Computed values

According to DFT-PBE, LiNaNb2O6 (R3, no. 146) (m/n superlattice, m = 2, n = 2) has a volume per atom of 11.7 Å³ per atom. At the DFT (LDA) level, CuNbO3 (R-3c) shows a volume per atom of 10.7 Å³ per atom. Experimentally, CuNbO3 (C2/m) has a volume of 13.54 Å³/atom (diffraction). According to PET-OMat-S+D3(BJ) (machine-learned potential), In2MgN6Si2Zn (P1, no. 1) (m/n superlattice, m = 1, n = 1) has a volume per atom of 12.0 Å³ per atom. According to DFT-PBE, CNbTaTe (Imm2, no. 44) has a volume per atom of 16.6 Å³ per atom. At the DFT-PBEsol level, Mg6O4SSe (P-3m1, no. 164) (m/n superlattice, m = 2, n = 2) shows a volume per atom of 12.3 Å³ per atom. According to MACE-MPA-0 (machine-learned potential), BiNi2Sn (P-3m1, no. 164) (m/n superlattice, m = 4, n = 4) has a volume per atom of 18.8 Å³ per atom. According to MACE-MPA-0 (machine-learned potential), AuCuSn (I4/mmm, no. 139) has a volume per atom of 18.9 Å³ per atom. At the PBEsol+D3(BJ) level, Janus SSeSn (P3m1, no. 156) shows a volume per atom of 22.5 Å³ per atom.